{"formula": "beta-TaNO", "sg": "P2₁/c", "case": "(001) face, d_slab = 5.1 Å", "xc": "DFT-PBE", "ionization energy [eV]": 6.41}
{"formula": "GST124 (GeSb₂Te₄)", "case": "isolated sheet", "xc": "DFT-PBEsol", "remark": "doubtful", "ionization energy [eV]": 4.57}
{"formula": "tetragonal lead(II) oxide", "case": "isolated sheet, layer count 4", "xc": "LAK", "ionization energy [eV]": 4.21}
{"formula": "magnesium phosphide (Mg₃P₂)", "sg": "Pn-3m", "case": "(111) face, d_slab = 3.5 Å", "xc": "DFT-r2SCAN", "ionization energy [eV]": 4.34}
{"formula": "ordered Sc₀.₈Ga₀.₂N", "sg": "C2/m", "case": "(110) face, d_slab = 8.9 Å", "xc": "DFT-PBEsol", "ionization energy [eV]": 3.53}
{"formula": "ordered Ga₀.₈Al₀.₂As", "sg": "Cm", "case": "(010) face, d_slab = 4.0 Å", "xc": "DFT-PBEsol", "ionization energy [eV]": 5.28}
{"formula": "wurtzite ZnO", "sg": "P63mc", "case": "(10-10) surface, 11.4 Å film", "xc": "DFT-PBEsol", "ionization energy [eV]": 5.95, "lab value": "ionisation energy 7.82 eV ((10-10) face)"}
{"formula": "hexagonal lanthanum oxide", "sg": "P-3m1", "case": "(0001) face, d_slab = 6.2 Å", "xc": "TPSS", "ionization energy [eV]": 5.53}
{"formula": "InAl2N2P", "sg": "P3m1", "case": "(11-20) surface, 5.2 Å film", "xc": "DFT-r2SCAN", "ionization energy [eV]": 5.24}
{"formula": "titanium dioxide-II", "case": "(010) face, d_slab = 5.6 Å", "xc": "DFT-PBE", "ionization energy [eV]": 7.32, "lab value": "TiO2 (anatase, I41/amd): ionisation energy 7.3 eV (valence band maximum relative to vacuum)"}
{"formula": "Mg2AsI", "sg": "R3m", "case": "(11-20) surface, 11.2 Å film", "xc": "DFT-r2SCAN", "ionization energy [eV]": 5.14}
{"formula": "rock-salt barium sulfide", "sg": "Fm-3m", "case": "(110) face, d_slab = 13.3 Å", "xc": "WC", "ionization energy [eV]": 3.80, "lab value": "BaS (cubic, Fm-3m): ionisation energy 4.9 eV (298 K, photoelectric threshold)"}
{"formula": "indium gallium phosphide (In₂GaP₃)", "sg": "Imm2", "case": "(100) face, d_slab = 6.0 Å", "xc": "HSE06@PBE", "ionization energy [eV]": 5.64}
{"formula": "GeSiO4", "sg": "P-421m", "case": "(100) surface, 8.6 Å film", "xc": "DFT-PBEsol", "ionization energy [eV]": 8.42}
{"formula": "calcium fluoride (CaF₂)", "case": "(111)-oriented film, approx. thickness 9 Å, Br instead of the outermost F", "xc": "DFT (LDA)", "ionization energy [eV]": 8.05}
{"formula": "hexagonal InGaO3", "sg": "P63/mmc", "case": "(10-10) surface, 8.6 Å film", "xc": "DFT-PBEsol", "ionization energy [eV]": 6.17}